DFT results

wurtzite cadmium telluride(10-10) surface, film thickness 12.1 Å by PBE0@PBE → calculated lowest direct bandgap 2.543 eV; vs lab value: CdTe (P63mc): band gap = 1.47 eV (film, UV-Vis absorption)